Calculated properties

crystal	space group	system	method	remark	result	expt.
BiSbSTe2	R3m	-	r2SCAN+D3(BJ)	doubtful: the gap is so narrow that the bands may be inverted	mean electron effective mass 0.12 electron masses	-
1T'-molybdenum ditelluride	-	atomically thin sheet, 1L	PBE+D3(BJ)	-	cleavage energy 0.6 J/m²	-
manganese sulfide (MnS)	R-3m	P-for-S substitution, sublattice concentration 1/14	PBEsol	-	lattice constant a 3.558 Å; lattice constant c 8.593 Å; mean distance from the doped site to its 6 nearest neighbours 2.389 Å; change in volume per atom -1.791 %	-
M'-YTaO4	P2/c	-	MS2	doubtful: it includes the strain energy of another functional's geometry	formation energy -3.4 eV per atom	formation enthalpy -2067 kJ/mol (M' monoclinic, powder, 298 K, oxide melt solution calorimetry with literature oxide enthalpies)
CsH4Rb3	Pm-3m	-	PBE	doubtful: it includes the strain energy of another functional's geometry	energy of mixing from RbH and CsH in the Fm-3m structure 8.640 meV/atom	-
AuCuIn2	Cmmm	-	PBE	-	density 9.432 g/cm³; mean distance to the nearest neighbour 2.802 Å; lattice constant a 5.706 Å; lattice constant b 9.613 Å; lattice constant c 9.439 Å; mean distance from Cu to its 10 nearest neighbours 2.829 Å	-
AlGaN2	P-4m2	(100) slab, d_slab = 7.9 Å	r2SCAN+D3(BJ)	-	ionization potential 5.7 eV	-
NbO8TaY2	Immm	-	PBE	-	mean distance from Nb to its 6 nearest neighbours 2.025 Å	-